DFT results

Crystal & Space group & System & Functional & Calculated bandgap [eV] & observed \\
\hline
(0001)-oriented corundum-type In2O3 surface & R-3c, No. 167 & film thickness 7.4 Å & PBE0@PBE & 3.60 & bulk In2O3 (corundum type, R-3c): band gap = 3.0 eV (approximate) \\
(100)-oriented matlockite-type BaFI surface & - & film thickness 11.5 Å & DFT-PBE & 4.06 & - \\
(10-10)-oriented HgTe surface & P3221, No. 154 & film thickness 15.1 Å & HSE06@PBE & 1.38 & bulk HgTe (F-43m): band gap = 0.0 eV (300 K) \\
NbAs2 & C2/m, No. 12 & - & rSCAN & 0.00 & band gap = 0 eV (a metal, no gap) \\